Computed values

| Formula | Symmetry | System | measured | Theory | Atomic volume [A^3/atom] |
|---|---|---|---|---|---|
| AgZn2GaO4 | I-42m | - | - | DFT (r2SCAN) | 12.6 |
| ScPb | Cmcm | - | - | DFT (r2SCAN) | 25.2 |
| Pt2S2SeTe | Pm | - | - | r2SCAN+D3(BJ) | 20.3 |
| K2NaAuF6 | Fm-3m | - | - | SevenNet-0 (machine-learned potential) | 16.8 |
| Si7C | Pmm2 | +2.4% [010] uniaxial strain | - | B1WC | 17.1 |
| SnMoS2Se2 | P-6m2 | - | - | rVV10 | 22.2 |
| CoAlRuCu | I4/mmm | - | - | DFT-PBEsol | 12.2 |
| SrMgNBr | R-3m | - | - | DFT (r2SCAN) | 19.6 |
| Hf3ZrC2N2 | P4mm | - | - | MACE-MPA-0 (machine-learned potential) | 12.2 |
| Nb3Ti2Mo | Amm2 | - | - | DFT (r2SCAN) | 17.2 |
| NbSiP | P4/nmm | - | - | AM05 | 14.8 |
| Ag2Al2TeS3 | C2 | - | - | DFT (LDA) | 22.1 |
| NbCu2 | I4/mmm | - | - | DFT-PBEsol | 13.5 |
| chalcostibite CuSbS2 | Pnma | ε_biax = -2.4% in the (001) plane | unstrained CuSbS2 (Pnma): volume 20.69 Å³/atom (diffraction) | WC | 20.0 |
| Al2BP3 | Imm2 | - | - | hybrid DFT (HSE06) | 17.2 |
| ErPt5 | P6/mmm | - | - | DFT-PBEsol | 17.7 |
| CaMgZn2In | I-4m2 | - | - | rVV10 | 22.9 |
| NbMoPt4 | Pmmm | - | - | PET-MAD-S 1.6 (machine-learned potential) | 15.5 |
| Al2In2PAs3 | C2/m | - | - | hybrid DFT (HSE06) | 19.9 |
| ZrSn5O3 | P31m | - | - | DFT-PBEsol | 22.4 |
| SrAl2Se4 | P4/nbm | - | - | DFT (r2SCAN) | 27.0 |
| NaClF2 | P63/mmc | - | - | DFT-PBEsol | 17.0 |
| TlHBr2 | I4/mcm | - | - | DFT (r2SCAN) | 28.1 |
| SnGe2Si5 | P-42m | +2% [001] uniaxial strain | - | DFT-PBEsol | 22.4 |